DFT results

bcc V
functional: MEAM (force field)
V/N: 13.9 Å³/atom
experiment: volume = 13.89 Å³/atom (diffraction)

B<sub>7</sub>As<sub>2</sub>Sb<sub>5</sub> (R3m)
functional: MACE-MPA-0+D3(BJ) (machine-learned potential)
bulk modulus B: 132 GPa

V<sub>5</sub>Ge (Cmmm), at 5 GPa
functional: r2SCAN meta-GGA
lowest zone-center optical phonon frequency (negative if imaginary): 134.9 cm⁻¹

Hf<sub>2</sub>Zr<sub>3</sub>Rh (R-3m)
functional: r2SCAN meta-GGA
bulk resistivity at room temperature: 86.1 uOhm cm

Ta<sub>5</sub>WLi<sub>4</sub> (Cmmm)
functional: r²SCAN+D3(BJ)
V/N: 16.7 Å³/atom

antiperovskite Sr3SnO (Pm-3m), -0.8% uniaxial strain along [001]
functional: DFT (PBEsol)
calculated electronic band gap: 0.00 eV

Rh<sub>8</sub>PdPt (P4/m)
functional: r²SCAN+SOC
V/N: 14.0 Å³/atom

CaCoMnGe<sub>2</sub> (I-4m2), under biaxial strain of +1.5% in the (001) plane, other dimensions fixed
functional: DFT (PBEsol)
total magnetic moment per atom: 0.45 μ_B/atom

LaMg<sub>4</sub>Ge<sub>3</sub> (P4/mmm)
functional: r2SCAN meta-GGA
formation energy from the elements: -0.49 eV per atom

In<sub>5</sub>As<sub>4</sub>Sb (I-4)
functional: r²SCAN0
calculated direct band gap: 1.067 eV

YIn<sub>5</sub>O<sub>9</sub> (Cm)
functional: DFT (PBEsol)
remark: doubtful: the cell and its end members may not have kept one structure
mixing enthalpy with respect to C2/m Y<sub>2</sub>O<sub>3</sub> and C2/m In<sub>2</sub>O<sub>3</sub>: -0.029 meV per atom

HgPbF<sub>6</sub> (R-3)
functional: r2SCAN meta-GGA
formation energy from the elements: -1.90 eV per atom

Ga<sub>2</sub>AlBN<sub>4</sub> (P3m1)
functional: DFT (PBEsol)
formation energy from the elements: -0.73 eV per atom

InAl<sub>3</sub>P<sub>3</sub>As (P3m1)
functional: DFT (PBEsol)
formation energy from the elements: -0.43 eV per atom

Ba2Cu3AgO4 (C2/m)
functional: MACE-MPA-0 (machine-learned potential)
bulk modulus B: 59 GPa

Ru<sub>2</sub>CuAl<sub>3</sub> (Cmmm)
functional: DFT (PBEsol)
bulk modulus B: 188 GPa